DFT results

| Compound | Symmetry | Case | Method | Remark | Result | experiment |
|---|---|---|---|---|---|---|
| trigonal ZnCd₂SSe₂ | P3m1 | (11-20) facet, d_slab = 6.2 Å | DFT-r2SCAN | - | computed bandgap energy 2.13 eV | - |
| tetragonal Cu₃Ni₄ | I4/mmm | - | EAM (force field) | - | lowest optical-branch frequency at the BZ center (negative for an imaginary mode) 83.57 cm⁻¹ | - |
| Ti4Mo | I4/m | (100) surface, 10.7 Å film | r2SCAN+rVV10 | - | surface energy 2.67 J m⁻² | - |
| Ba3SnO | Imma | neutral O vacancy, 30-atom cell | DFT-HSE06 | doubtful: the moment doesn't fit the electron count, so bands are partly filled on this k-mesh | computed energy separation between the highest filled and lowest empty states 0.000 eV; net spin magnetisation per cell 1.25 μ_B; maximum site-projected spin moment 0.027 μ_B | - |
| cubic Zn₂Hg₂OF₆ | Fd-3m | neutral Hg-on-Zn antisite defect, 44 atoms/cell | PBEsol+D3 | - | computed largest eigenvalue gap in the neighborhood of the Fermi level 0.891 eV; computed energy separation between the highest filled and lowest empty states 0.891 eV | - |
| orthorhombic Sn₂AuNi | Pmmn | - | r2SCAN+rVV10 | - | volume per atom 19.7 Å^3/atom | - |
| Ca3Lu4O9 | R3 | - | DFT-HSE06 | - | computed largest eigenvalue gap in the neighborhood of the Fermi level 5.379 eV; computed energy separation between the highest filled and lowest empty states 5.379 eV | - |
| tetragonal Ga₄AgAu₃Sr₂ | P-4m2 | - | vdW-DF-C09 | - | N(E) within ~0.4 eV of EF 0.457 states/eV per atom | - |
| tetragonal LaTeSe₂O | P4/nmm | (100) facet, d_slab = 4.1 Å | DFT-r2SCAN | - | work function Φ 3.66 eV | - |
| monoclinic CdPb₂SeTe₂ | C2/m | neutral vacancy on the Pb sublattice (next to 1 Se and 5 Te), 36 atoms/cell | DFT-r2SCAN | - | average displacement of first-nearest-neighbor atoms away from the defect site 0.047 angstrom | - |
| 15R-SiC | R3m | Mg substituting for Si (site 4 of 5), 1 in 35 | DFT-r2SCAN | - | lattice parameter a 3.090 angstrom; length of lattice vector c 37.88 angstrom; average bond length at the dopant site (4 nearest neighbors) 2.107 angstrom; ΔV/V (per-atom volumes) 1.037 % | - |
| tetragonal Ga₂Zn₃Ge₃N₈ | P-4 | C dopant on a N site (next to 1 Ga, 2 Ge and 1 Zn), substitution level 1/16 | r2SCAN+rVV10 | - | net spin magnetisation per cell 1 μ_B; maximum site-projected spin moment 0.327 μ_B | - |
| trigonal MoSSe | P3m1 | Cr dopant on a Mo site (next to 3 S and 3 Se), substitution level 1/12 | DFT (LDA) | - | computed largest eigenvalue gap in the neighborhood of the Fermi level 0.433 eV; computed energy separation between the highest filled and lowest empty states 0.433 eV | MoSSe (Janus 1H monolayer, P3m1): optical gap = 1.75 eV (monolayer, 77 K, photoluminescence) |
| tetragonal AgK₄Cl₅ | I4 | (100) facet, d_slab = 14.3 Å | DFT-r2SCAN | - | computed bandgap energy 3.61 eV | - |
| trigonal Al₂NP | P3m1 | Se dopant on a P site (site 2 of 2), substitution level 1/8 | DFT (LDA) | doubtful | net spin magnetisation per cell 0.000 μ_B; maximum site-projected spin moment 0.000 μ_B | - |
| monoclinic Zr₆HfN₇ | C2/m | neutral O interstitial defect, pure-element reservoirs, 28-atom supercell | BEEF-vdW | doubtful: it includes the strain energy of another functional's geometry | ΔEf -0.25 eV | - |
| MgTiN2 | R-3m | (10-10) surface, 5.2 Å film | r2SCAN+D3(BJ) | - | surface energy 3.40 J m⁻² | - |
| CsTlTeSe2 | C2/m | (010) surface, 8.1 Å film | DFT-HSE06 | - | computed bandgap energy 0.59 eV | - |
| Pt2PdTe6 | P-31m | (11-20) surface, 10.5 Å film | HSE12s | doubtful: the cell, or its vacuum, may be too small for this result | work function Φ 5.17 eV | - |
| PtNi2Cu5 | I4/mmm | - | EAM (force field) | - | second-order elastic constant C44 94.09 GPa; Voigt-Reuss-Hill Poisson ratio ν_VRH 0.321; vL (polycrystal) 4.630 km/s; transverse sound velocity vt of the polycrystalline aggregate 2.376 km/s; θD^el 350.6 K | - |
| Zr2PdGe2 | C2/m | Sn substituting for Ge (next to 1 Ge, 3 Pd and 5 Zr), 1 in 12 | SevenNet-l3i5 (machine-learned potential) | - | substitution energy E_sub 0.85 eV | - |
| hexagonal GaAuTi₄C₂ | P-6m2 | (11-20) facet, d_slab = 6.1 Å | DFT-HSE06 | - | computed bandgap energy 0.00 eV | - |
| tetragonal Sn₃GeSi₂ | I-4m2 | - | DFT-r2SCAN | - | volume per atom 27.7 Å^3/atom | - |
| tetragonal CoSc₂Mg | P4/mmm | (110) facet, d_slab = 8.8 Å | HISS | - | net magnetic moment μ 0.00 μB per atom | - |
| WMo2CrN4 | P3m1 | - | v2-sregTM | doubtful: the average over energy may be far from the value at the Fermi level itself, and can even change the other way | N(E) within ~0.4 eV of EF 0.495 states/eV per atom | - |
| triclinic InSrBF₆ | P1 | atomically thin sheet, 1-layer | vdW-DF | doubtful | VBM depth below vacuum 7.34 eV | - |
| triclinic ordered Mg₂In₂.₅Ga₀.₅ | P-1 | neutral In-on-Mg antisite defect (next to 1 Ga, 8 In and 3 Mg), pure-element reservoirs, 30-atom supercell | rev-vdW-DF2 | doubtful: it includes the strain energy of another functional's geometry | ΔEf 0.30 eV | - |
| NiCu5 | Amm2 | (010) surface, 5.0 Å film | DFT-PBEsol | - | work function Φ 4.48 eV | - |
| orthorhombic Co₅Fe | Cmmm | - | MEAM (force field) | - | volume per atom 11.2 Å^3/atom | - |
| trigonal YCaNaF₆ | P3 | neutral vacancy on the F sublattice (next to 1 Ca, 8 F, 1 Na and 2 Y), 27 atoms/cell | DFT-PBEsol | - | computed largest eigenvalue gap in the neighborhood of the Fermi level 5.393 eV; computed energy separation between the highest filled and lowest empty states 0.877 eV | - |
| Mg3IrCu2 | P-3m1 | - | DFT-PBEsol | - | lowest optical-branch frequency at the BZ center (negative for an imaginary mode) 55.27 cm⁻¹ | - |
| monoclinic LiNaH₂S₂ | C2 | I dopant on a S site, substitution level 1/8 | DFT-PBEsol | doubtful: the result may have an error that comes from the set-up or the analysis | maximum site-projected spin moment 0.082 μ_B | - |